Formula & Symmetry & Case & Theory & Remark & Calculated E_g [eV] & measured \\
\hline
RuHfBa₂O₆ & P4/mmm & +1.6% biaxial strain parallel to (001) & HSE03 & not the ground state & 0.0 & - \\
α-B & R3̄m & -2.4% biaxial strain parallel to (101̄0) & PBEsol & - & 1.3 & unstrained B (phase not stated): band gap 1.55 eV (298 K) \\
marcasite-type OsP₂ & Pnnm & uniaxial ε_[010] = +1.6%, ε_⊥ = 0 & GW (G0W0 from PBE) & - & 1.0 & unstrained OsP2 (C18, Pnnm): band gap 1.2 eV \\
ZrSiC₂ & P6₃mc & under uniaxial strain of -2.25% in the [0001] direction & optB88-vdW & - & 0.9 & - \\
KNa₂Se₃ & Amm2 & - & HSE06@PBE & - & 1.1 & - \\
WTaS₄ & - & sheet, uniaxial strain of +2.25% in the sheet plane, transverse to the shortest primitive vector & PBE & - & 0.0 & - \\
ilmenite KSbO₃ & - & - & PBEsol & - & 2.9 & - \\
Ca2ZrTiO6 & Amm2 & - & GW (G0W0 from PBE) & - & 4.7 & - \\
MoWO₆ & Fm3̄m & - & LDA & doubtful: the gap is so narrow that the bands may be crossed or inverted & 0.1 & - \\
alpha-InCuSe₂ & - & under uniaxial strain of +2% in the [001] direction & HSE06 & - & 0.6 & unstrained InCuSe2 (tetragonal, I-42d): band gap 1.01 eV (direct) \\
Zn₅Mg₃Te₈ & Pm & - & HSE06@PBE & - & 2.2 & - \\
In2SeS & P21/m & - & PBE+D3 & - & 0.7 & - \\
Ge₂Sc₂S₂Te₃ & Cm & - & HSE06 & - & 1.3 & - \\
AuSbS2 & P4mm & -1.2% uniaxial strain along [110] & LDA & - & 0.0 & - \\
Al₈P₇As & Cm & -1% biaxial strain parallel to (010) & HSE06@PBE & - & 1.1 & - \\
Cs₂ClBr & P4/mmm & +2.4% biaxial strain parallel to (001) & PBE+D3(BJ) & - & 4.5 & - \\
HfTiGe2O8 & I-4m2 & - & LDA & - & 2.7 & - \\
rock-salt AgCl & - & under uniaxial strain of +1.5% in the [001] direction & PBE0@PBE & - & 3.1 & unstrained AgCl (Fm-3m): band gap 3.2 eV (298 K) \\
Zn₃CdS₄ & P3m1 & under uniaxial strain of -2.4% in the [11̄00] direction & r2SCAN & - & 2.0 & Cd0.25Zn0.75S (alloy, P63mc): band gap 3.2 eV (film, optical absorption) \\
In2GaAlO6 & P-6m2 & on the lattice of Sc2GaAlO6 & RPBE & - & 2.4 & - \\
GeSi₃O₈ & C2 & - & PBE & - & 4.5 & - \\
CdZnTe2 & R3m & at 2 GPa & PBEsol & - & 0.9 & - \\
AsI₃ & R3̄ & - & LAK & - & 2.4 & band gap 2.31 eV (90 K, indirect, optical absorption) \\
diamond (C) & - & - & GW (G0W0 from PBE) & - & 5.5 & band gap 5.5 eV (diamond, 298 K) \\